Computed values

When unstrained HgO (Imm2) is measured, the volume is 16.13 Å³/atom (diffraction). HgO (mercury oxide) (P3221) (biaxially strained by -1.5% in the (10-10) plane) was studied in r2SCAN+D3(BJ), where its atomic volume equals 16.0 Å^3/atom.
GeC (germanium carbide) (P3m1) (pressurized to 5 GPa) was studied in GGA-PBEsol, where its atomic volume equals 11.7 Å^3/atom.
Within HSE, Ba2ZnSeO6 (Fm-3m) is found to have an atomic volume of 12.6 Å^3/atom.
Mg4Pd3Cu (Cmmm) was studied in PET-MAD-S 1.6 (machine-learned potential), where its atomic volume equals 15.6 Å^3/atom.
COS (carbonyl sulphide) (R3m) (pressurized to 4.5 GPa) was studied in rev-vdW-DF2, where its atomic volume equals 15.7 Å^3/atom.
Within GGA-PBEsol, Co2Pt2Ni3 (C2/m) (uniaxial strain ∥ [010]: +2.4%) is found to have an atomic volume of 11.9 Å^3/atom.
LiMn3O6 (C2/m) was studied in GGA-PBEsol, where its atomic volume equals 10.7 Å^3/atom.
Within PET-OMat-S (machine-learned potential), TiSiC2 (R3m) is found to have an atomic volume of 11.9 Å^3/atom.
Co6LiZnGa4 (I4/mmm) (biaxially strained by +1% in the (100) plane) was studied in GGA-PBEsol, where its atomic volume equals 11.4 Å^3/atom.
MgPt5Pd2 (I4/mmm) was studied in HSE, where its atomic volume equals 15.0 Å^3/atom.
Ca4Sb2S (I-42d) was studied in GGA-PBEsol, where its atomic volume equals 27.4 Å^3/atom.
Cu2MoSe4 (Ama2) was studied in r2SCAN+rVV10, where its atomic volume equals 19.8 Å^3/atom.